When GaInSb2 (ε = +1.1%) is calculated with GGA-PBEsol, the formation energy with respect to the binary compounds is 15.6 meV/atom. We ran r2SCAN meta-GGA on cubic intermetallic AuBe (space group Pm-3m, cubic) and found that its volume per atom is 12.8 Å^3/atom. In the lab, AuBe (P213) shows a volume of 12.71 Å³/atom (diffraction). When a (010)-oriented surface of monoclinic PbTiO4 (lead titanium oxide) (space group P2/c, monoclinic) is calculated with G₀W₀@r2SCAN, with the vacuum from r2SCAN, the IP (G0W0) is 7.85 eV and the G0W0 electron affinity is 4.95 eV. We ran GGA-PBE on trigonal intermetallic Th10Sn7 (space group P-31m, trigonal) and found that its enthalpy of formation is -0.53 eV atom⁻¹. When monoclinic BaBr2·2H2O (space group C2/c, monoclinic) is calculated with r2SCAN meta-GGA, the self-trapped hole (STH) level above Ev is 2.55 eV and the self-trapping energy EST of a hole is 0.89 eV. When triclinic K5NaI6O18 (space group P1, triclinic) is calculated with r2SCAN meta-GGA, the enthalpy of formation is -1.01 eV atom⁻¹. We ran r2SCAN meta-GGA on trigonal intermetallic Zr3Ni3CuSn3 (space group P3m1, trigonal) and found that its ρ is 8.11 g cm⁻³, its E_compound − E_competing phases is 93 meV/atom, its cohesive energy is 5.06 eV atom⁻¹ and its N(EF) is 0.25 per eV per atom. We ran VASP (PBEsol) on 10^20 cm⁻³ Ga-doped Si–35 at.% Ge grown at a temperature of 800 °C and found that its log10 of the hole concentration in cm⁻³ is 20.00, its log10(compensating charge concentration [cm^-3]) is 12.4 and its dopant chemical potential relative to saturation is -0.136 eV.